Calculated properties

With SevenNet-0 (machine-learned potential), we obtain for Mg₃LuTi₂N₃O₃ in C2/m a lowest optical phonon frequency at Γ (imaginary shown as negative) of 137.9 cm⁻¹.

With GGA-PBEsol, we obtain for Cd₂CoC₁₀N₄O₈H₁₄Cl₄ in P1̄ a magnetization M of 0.0 μ_B/atom.

Calculations on PbSrBiSbO₆ in F4̄3m with GGA-PBEsol yield an E_form of -1.6 eV/atom.

With rev-vdW-DF2, we obtain for Te₂Se in R3m (-1.2% (0001) biaxial strain) a total energy per atom referenced to zero strain of 2.039 meV per atom and an average in-plane normal stress (+ tensile, − compressive) of -0.874 GPa.

Calculations on MoTlOCl4 in C2 (+3% uniaxial strain along [001]) with TASK yield a largest on-site spin moment of 0.957 μB.

With SCAN, we obtain for Mn₃CoNi₄ in P4/mmm a DOS within ~0.2 eV of EF of 0.671 states/eV per atom, a spin polarisation near the Fermi level of -20.50 % and a largest on-site spin moment of 3.393 μB.

With PET-MAD-S 1.6+D3(BJ) (machine-learned potential), we obtain for PbSbSe₂I in C2/m an atomic volume of 33 Å³ per atom.

With rev-vdW-DF2, we obtain for β-diarsenic tritelluride in R3̄m (uniaxial [0001] strain of +1.6%) an atomic volume of 28 Å³ per atom. When unstrained As2Te3 (C2/m) is measured, the volume is 28.45 Å³/atom (diffraction).

With MACE-MPA-0 (machine-learned potential), we obtain for BaPdF₅ in Immm (+1% (001) biaxial strain) an atomic volume of 20 Å³ per atom.

Calculations on Ba2PtNiS6 in Fm-3m with PBEsol+DMFT yield a maximum long-time d-shell magnetic moment in the paramagnetic phase of 0.117 μB, a largest instantaneous d-shell moment m_inst of 1.059 μB and a mass enhancement factor of 1.043.

With HSE06 hybrid DFT, we obtain for NbVF6 in I4/mmm (+1% biaxial strain in the (110) plane) a largest on-site spin moment of 2.631 μB.

With GGA-PBEsol, we obtain for Cu₂MnI₄ in Fmm2 (cell parameters taken from Cu₂CoI₄) a largest on-site spin moment of 4.080 μB.